Compound & Space group & Case & Theory & Remark & Volume [Å³/atom] & expt. \\
\hline
gallium scandium oxide (Ga$_3$ScO$_6$) & R3 & - & DFT-PBE & - & 10.5 & - \\
yttrium aluminum nitride (Y$_2$AlN$_3$) & Immm & - & SevenNet-l3i5+D3(BJ) (machine-learned potential) & - & 12.6 & - \\
PbHfO2S & Pmm2 & at 4 GPa & DFT-PBE & - & 17.1 & - \\
cadmium cobalt fluoride (CdCoF$_4$) & Cmmm & - & SevenNet-0 (machine-learned potential) & - & 14.0 & - \\
Ba$_2$CuO$_2$Te & P4/mmm & - & DFT-PBE & - & 22.9 & - \\
intermetallic MgZrBi$_2$ & R-3m & - & MACE-MPA-0 (machine-learned potential) & - & 27.5 & - \\
Ba2FeNbO6 & P4/mmm & +3% biaxial strain in the (001) plane & CHGNet 0.3.0 (machine-learned potential) & - & 14.5 & - \\
rutile tin dioxide & - & - & DFT-PBEsol & - & 12.2 & volume = 11.92 Å³/atom (diffraction) \\
yttrium scandium aluminum nitride (YScAlN$_3$) & P2$_1$ & - & DFT-PBE & - & 13.9 & - \\
CrB-type calcium monosilicide & - & - & DFT-PBEsol & - & 23.1 & volume = 24.22 Å³/atom (diffraction) \\
tantalum niobium silicide (Ta$_2$NbSi$_6$) & C222 & -1% (001) biaxial strain & DFT-PBE & - & 14.4 & - \\
BaSrHfTiO$_6$ & Pmmm & - & DFT-PBEsol & - & 13.1 & - \\
Sn$_3$SiSe$_8$ & P-3m1 & - & PBE+D3(BJ) & - & 24.3 & - \\
Sn$_2$Si$_4$CGe$_5$ & Cm & at 4 GPa & GFN1-xTB (tight binding) & doubtful: the cells may differ in a second way, such as a distortion that only some of them made, so their differences needn't come from the stated change & 20.5 & - \\
intermetallic Dy$_2$FeRh$_2$Sn$_5$ & Cmc2$_1$ & - & DFT-PBE & - & 21.2 & - \\
FeCo3 & P-6m2 & - & MEAM (force field) & - & 11.2 & - \\